1. CdInSbSe (R3m, #160): LDA calculated band gap 0.0 eV
2. NiPbH<sub>6</sub> (R-3m, #166): revPBE0 calculated band gap 3.8 eV
3. Ge2Sb4SeTe7 (Pm), +2.25% shear strain between [010] and [001]: LDA (remark: doubtful: the k-points may have missed a band edge, or a crossing of bands) calculated band gap 0.2 eV
4. Cs<sub>2</sub>CdSi (Cmcm, #63): HSE06 calculated band gap 0.5 eV
5. 2H-copper aluminum oxide: QSGW calculated band gap 4.4 eV
6. rutile-type ruthenium dioxide, +4.5% [110]/[001] shear strain: PBEsol calculated band gap 0.0 eV [experiment: unstrained RuO2 (P42/mnm): band gap 0 eV (a metal, no gap)]
7. SrLaPt<sub>2</sub>P<sub>2</sub> (P-3m1, #164), (0001) plane strained biaxially by +2%, remaining dimensions unchanged: HSE06 calculated band gap 0.0 eV
8. La<sub>5</sub>InSe<sub>4</sub> (I4/m, #87): LAK calculated band gap 0.0 eV
9. MgAu<sub>2</sub>SiS<sub>4</sub> (I-42m, #121): HSE06 calculated band gap 1.7 eV
10. AsOF (P2<sub>1</sub>, #4), +1% isotropic strain within the (010) plane: HSE12 calculated band gap 5.5 eV
11. SrCuZnGe<sub>2</sub> (I-4m2, #119): HSE06 calculated band gap 0.0 eV
12. aluminum (Pm-3n, #223): SCAN calculated band gap 0.0 eV [experiment: Al (Fm-3m): band gap 0 eV (a metal, no gap)]
13. ordered Ta<sub>0.5</sub>Nb<sub>0.5</sub>B<sub>2</sub> (Immm, #71): HSE06 calculated band gap 0.0 eV
14. Mg2FePN4 (Fmm2): HSE06 (remark: doubtful) calculated band gap 2.3 eV
15. MnFeCo<sub>3</sub>PtNi<sub>2</sub> (P2/m, #10), (001) plane strained biaxially by +3.6%, remaining dimensions unchanged: PBEsol calculated band gap 0.0 eV
16. InB<sub>7</sub>P<sub>6</sub>As<sub>2</sub> (P3m1, #156), (0001) plane strained biaxially by +1.6%, remaining dimensions unchanged: PBEsol+D3(BJ) calculated band gap 0.0 eV
17. Zr<sub>3</sub>Si<sub>5</sub>C<sub>8</sub> (P3m1, #156), at the lattice parameters of Ti<sub>3</sub>Si<sub>5</sub>C<sub>8</sub>: r²SCAN calculated band gap 0.4 eV
18. wurtzite aluminum phosphide, (0001) plane strained biaxially by -2.25%, remaining dimensions unchanged: GLLB-SC calculated band gap 3.2 eV [experiment: unstrained AlP (F-43m): band gap 2.45 eV (300 K, indirect absorption edge)]
19. TiMoReTe<sub>6</sub> (P3m1, #156): rVV10 calculated band gap 0.0 eV
20. diphosphorus trisulfide (P2<sub>1</sub>/c, #14): PBE0 calculated band gap 3.9 eV
21. Ga<sub>2</sub>Al<sub>4</sub>P<sub>5</sub>As (P3m1, #156): HSE06 calculated band gap 2.0 eV
22. rhombohedral bismuth, +0.75% [1-100]/[11-20] shear strain: HSE06 calculated band gap 0.0 eV [experiment: unstrained Bi (R-3m): smallest direct gap 0.01 eV (semimetal, gap at L point, approximate)]
23. Bi<sub>2</sub>Sb<sub>2</sub>STe<sub>5</sub> (P2/m, #10), +1% isotropic strain within the (001) plane: HSE06+D3 calculated band gap 0.4 eV
24. lutetium sulfide (R-3m, #166): HSE06+D3 calculated band gap 3.1 eV [experiment: Lu2S3 (R-3c): band gap 3.2 eV]
25. C<sub>4</sub>H<sub>12</sub>Br<sub>4</sub>FeP (F-43m, #216), -1% isotropic strain within the (001) plane: PBEsol+SOC calculated band gap 0.9 eV
26. FrK2Au3Sb2 (R-3m): HSE06 calculated band gap 1.4 eV
27. IrRu<sub>4</sub>Ag (P3m1, #156), at the lattice parameters of IrCo<sub>4</sub>Ag: HSE06 calculated band gap 0.0 eV
28. Sr<sub>2</sub>ScNbO<sub>6</sub> (I4/m, #87): r2SCAN+rVV10 calculated band gap 3.5 eV
29. Sr2Sb2O2Se3 (C2/m): B1WC calculated band gap 1.3 eV [experiment: Sr2Sb2O2Se3 (P21/c): band gap 1.72 eV (powder, diffuse reflectance)]
30. NbSi2O6 (P-31m), +1.5% uniaxial strain along [0001]: r2SCAN+rVV10 calculated band gap 0.0 eV
31. MgFePd<sub>6</sub> (P4/mmm, #123): MVS calculated band gap 0.0 eV
32. Mo<sub>2</sub>In<sub>2</sub>C (P6<sub>3</sub>/mmc, #194): AM05 calculated band gap 0.0 eV